Simulation summary

r2SCAN+rVV10 run on HfSiS (P4/nmm, tetragonal) finished: average volume per atom = 16.5 Å³/atom; vs lab value: volume 16.52 Å³/atom (diffraction)
r2SCAN run on NaSr₈N₄I₅ (P-3m1, trigonal) finished: average volume per atom = 27.5 Å³/atom
optB86b-vdW run on ScCl₃ (R-3, rhombohedral) finished: average volume per atom = 25.5 Å³/atom; vs lab value: volume 26.11 Å³/atom (293 K, diffraction)
r2SCAN run on YTcSi (P4/nmm), no spin finished: average volume per atom = 19.1 Å³/atom
r2SCAN run on Li2GeF6 (P42/mnm) finished: average volume per atom = 10.1 Å³/atom; vs lab value: Li2GeF6 (P321): volume 10.48 Å³/atom (diffraction)
PBE run on LiBaN (P63/mmc) finished: average volume per atom = 17.3 Å³/atom
r2SCAN+rVV10 run on CsNb₃Bi₂Sb₃ (P6₃/mmc, hexagonal) finished: average volume per atom = 29.9 Å³/atom
r2SCAN run on In₂Ti₅N₄ (P-3m1, trigonal) finished: average volume per atom = 12.4 Å³/atom
PBE run on NiCu₂Zn (P4/mmm, tetragonal) finished: average volume per atom = 12.0 Å³/atom; vs lab value: volume 12.01 Å³/atom (diffraction)
r2SCAN run on W3MoC4 (Imm2) finished: average volume per atom = 10.4 Å³/atom
r2SCAN run on RbGa(HPO3)2 (P-3m1) finished: average volume per atom = 14.4 Å³/atom
r2SCAN run on RhOF (P2₁/c, monoclinic) finished: average volume per atom = 11.1 Å³/atom
r2SCAN run on Ni₆CdSb (P4/mmm, tetragonal) finished: average volume per atom = 12.6 Å³/atom
optB86b-vdW run on Pb(AsF₆)F₃ (C2/c, monoclinic) finished: average volume per atom = 14.0 Å³/atom
r2SCAN run on KPdPb (Pnma) finished: average volume per atom = 26.6 Å³/atom
PBE run on Ba₇Cu₄S₄ (P-3m1, trigonal) finished: average volume per atom = 32.4 Å³/atom